Simulation summary

Formula & Space group & System & experiment & Method & Result \\
\hline
Cu2ZnSnS4 & I-42m & +2.25% uniaxial strain along [100] & unstrained Cu2ZnSnS4 (I-4): volume 20.02 Å³/atom (293 K, diffraction) & r2SCAN meta-GGA & volume per atom 19.9 Å³ per atom \\
Ge7PbSiSn & No. 8 & - & - & GFN1-xTB (tight binding) & volume per atom 26.2 Å³ per atom \\
GePtRh & No. 216 & - & - & optB86b-vdW & minimum optical phonon frequency ω_min at the Γ point (imaginary modes negative) 182.2 1/cm \\
As2BeGe & No. 122 & - & - & r2SCAN meta-GGA & crystallographic density Dx 4.848 g cm⁻³; average nearest-neighbour interatomic distance 2.303 Å; unit cell dimension a 5.404 Å; c lattice constant 10.86 Å; average distance from the As site to its 4 nearest neighbors 2.347 Å \\